DFT results

According to r2SCAN, MgCdZn2O4 (I-4m2, No. 119) has a unit-cell edge length a of 4.437 angstrom, a unit-cell edge length c of 8.673 angstrom, a mass density of 6.449 g/cc and a ⟨dNN⟩ of 2.114 angstrom.
According to r2SCAN, Ag2Cu3Al5 (Cm) (-1.6% biaxial strain in the (100) plane) has a unit-cell edge length a of 12.48 angstrom, a unit cell dimension b of 4.076 angstrom, a unit-cell edge length c of 7.104 angstrom, a mass density of 6.045 g/cc, a ⟨dNN⟩ of 2.480 angstrom and a shortest bond length from Al to its first coordination sphere of 2.397 angstrom.
At the r2SCAN level, Ru2IrO6 (P-3m1) (-0.8% biaxial strain in the (0001) plane) shows a unit-cell edge length a of 3.418 angstrom, a unit-cell edge length c of 8.342 angstrom, a mass density of 9.649 g/cc, a ⟨dNN⟩ of 2.078 angstrom, a shortest bond length from Ru to its first coordination sphere of 2.079 angstrom and a longest Ru–neighbour distance in the first coordination sphere of 2.108 angstrom.
According to PBEsol, Fe3Ir2PdNi6 (Pmm2, No. 25) has a unit-cell edge length a of 3.587 angstrom, a unit cell dimension b of 3.615 angstrom, a unit-cell edge length c of 10.82 angstrom, a mass density of 11.96 g/cc and a ⟨dNN⟩ of 2.512 angstrom.
According to r2SCAN, ScPd6Te (P4/mmm, No. 123) has a unit-cell edge length a of 4.005 angstrom, a unit-cell edge length c of 8.074 angstrom, a mass density of 10.40 g/cc and a ⟨dNN⟩ of 2.812 angstrom.
According to PBEsol, KIBr2 (P63/mmc) has a unit-cell edge length a of 5.276 angstrom, a unit-cell edge length c of 15.97 angstrom, a mass density of 2.810 g/cc and a ⟨dNN⟩ of 2.857 angstrom.
According to r2SCAN, Rh4CoAl5 (P4/mmm, No. 123) has a unit-cell edge length a of 2.959 angstrom, a unit-cell edge length c of 14.69 angstrom, a mass density of 7.819 g/cc and a ⟨dNN⟩ of 2.541 angstrom.
At the r2SCAN level, TaCrW2C3 (R3m, No. 160) (at a pressure of 6 GPa) shows a unit-cell edge length a of 3.025 angstrom, a unit-cell edge length c of 28.51 angstrom, a mass density of 14.04 g/cc, a ⟨dNN⟩ of 2.080 angstrom, a shortest bond length from C to its first coordination sphere of 1.919 angstrom and a longest C–neighbour distance in the first coordination sphere of 2.262 angstrom.
According to r2SCAN, RhAg3Cu4 (P2/m, No. 10) (+2.4% isotropic strain within the (001) plane) has a unit-cell edge length a of 4.826 angstrom, a unit cell dimension b of 2.770 angstrom, a unit-cell edge length c of 8.757 angstrom, a mass density of 9.803 g/cc, a ⟨dNN⟩ of 2.632 angstrom and a shortest bond length from Ag to its first coordination sphere of 2.603 angstrom.
According to HSE06, MgZnHg2Te4 (I-42m, No. 121) (+1% isotropic strain within the (001) plane) has a unit-cell edge length a of 6.515 angstrom, a unit-cell edge length c of 12.62 angstrom, a mass density of 6.207 g/cc, a ⟨dNN⟩ of 2.736 angstrom, a shortest bond length from Zn to its first coordination sphere of 2.679 angstrom and a longest Zn–neighbour distance in the first coordination sphere of 2.679 angstrom.
At the PBEsol level, Ni2MnGa (Fm-3m, No. 225) shows a unit-cell edge length a of 5.713 angstrom, a mass density of 8.620 g/cc and a ⟨dNN⟩ of 2.474 angstrom. In experiments on it, a = 5.825 Å (cubic L2_1 Heusler austenite, powder, neutron diffraction) and the density is 8.09 g/cm³ (L21, powder, X-ray density from cell 5.835 A, X-ray diffraction).
According to PBEsol, MnAuSe4 (P2/m) (spins parallel) has a unit-cell edge length a of 4.896 angstrom, a unit cell dimension b of 3.622 angstrom, a unit-cell edge length c of 7.020 angstrom, a mass density of 7.576 g/cc and a ⟨dNN⟩ of 2.431 angstrom.
At the r2SCAN level, Zr2Si (I4/mcm, No. 140) (+1.2% uniaxial strain parallel to [110]) shows a unit-cell edge length a of 6.663 angstrom, a unit-cell edge length c of 5.278 angstrom, a mass density of 5.968 g/cc, a ⟨dNN⟩ of 2.771 angstrom, a shortest bond length from Zr to its first coordination sphere of 2.826 angstrom and a longest Zr–neighbour distance in the first coordination sphere of 3.577 angstrom. In the lab, unstrained Zr2Si (C16, I4/mcm) shows a density of 6 g/cm³. In the lab, unstrained Zr2Si (CuAl2 type (C16), I4/mcm) shows a = 6.612, c = 5.294 Å (X-ray diffraction).
According to r2SCAN, LaYAg3Zn (Cm, No. 8) (+1% isotropic strain within the (100) plane) has a unit-cell edge length a of 10.78 angstrom, a unit cell dimension b of 4.707 angstrom, a unit-cell edge length c of 7.258 angstrom, a mass density of 7.513 g/cc, a ⟨dNN⟩ of 2.835 angstrom and a shortest bond length from Zn to its first coordination sphere of 2.647 angstrom.
According to r2SCAN, TiVB2 (Pmc21) (at 10 GPa) has a unit-cell edge length a of 2.958 angstrom, a unit cell dimension b of 4.395 angstrom, a unit-cell edge length c of 5.802 angstrom, a mass density of 5.303 g/cc, a ⟨dNN⟩ of 2.011 angstrom and a shortest bond length from B to its first coordination sphere of 1.770 angstrom.
According to PBEsol, CaC2 (I4/mmm) (at 8 GPa) has a unit-cell edge length a of 3.663 angstrom, a unit-cell edge length c of 6.210 angstrom, a mass density of 2.554 g/cc, a ⟨dNN⟩ of 1.664 angstrom, a shortest bond length from C to its first coordination sphere of 1.257 angstrom and a longest C–neighbour distance in the first coordination sphere of 1.257 angstrom. Experiment gives CaC2 (I4/mmm) at ambient pressure a = 3.886, c = 6.401 Å (powder, diffraction). Experiment gives CaC2 (tetragonal, I4/mmm) at ambient pressure a density of 2.22 g/cm³ (298 K).